Computed values

With DFT (LDA), we obtain for Ba3SrTa2O9 in P6_3/m, No. 176 (at 9 gigapascals) a calculated direct gap Eg,dir of 4.119 eV.
Calculations on Al2Se3 in Pna2_1, No. 33 with DFT-r2SCAN yield a calculated direct gap Eg,dir of 1.564 eV. When Al2Se3 (defect wurtzite, P63mc) is measured, the band gap is 3.1 eV (300 K).
With DFT-HSE06, we obtain for SrCaO2 in R-3m (-2% biaxial strain in the (0001) plane) a calculated direct gap Eg,dir of 5.149 eV, a harmonic average of the effective mass of holes over crystal directions of 0.882 m0, an energy difference ΔE with respect to the unstrained lattice of 8.621 meV atom⁻¹ and an average in-plane stress (tensile positive) of -4.505 GPa.
Calculations on SnO2 in I4/m, No. 87 (shear strain of +1.12% between the [100] and [001] directions) with GW (G₀W₀@r2SCAN) yield a calculated direct gap Eg,dir of 4.006 eV. Experiment gives unstrained SnO2 (rutile, P42/mnm) a band gap of 3.7 eV (0 K).
With DFT-r2SCAN, we obtain for trirutile-type MgBi2O6 (uniaxial [110] strain of +3%) a calculated direct gap Eg,dir of 0.194 eV. Measurements on unstrained MgBi2O6 (trirutile, P42/mnm) find a band gap of 1.61 eV.
With B1WC, we obtain for zircon-type ScVO4 in I4_1/amd, No. 141 a calculated direct gap Eg,dir of 4.078 eV. Experimentally, it has an optical gap of 3.49 eV (77 K, lowest band of the luminescence excitation spectrum).
With DFT-PBEsol, we obtain for Cd2Zn4STe2Se3 in Cm a calculated direct gap Eg,dir of 0.817 eV.
Calculations on cubic RbCdF3 in Pm-3m with DFT (LDA) yield a calculated direct gap Eg,dir of 4.297 eV.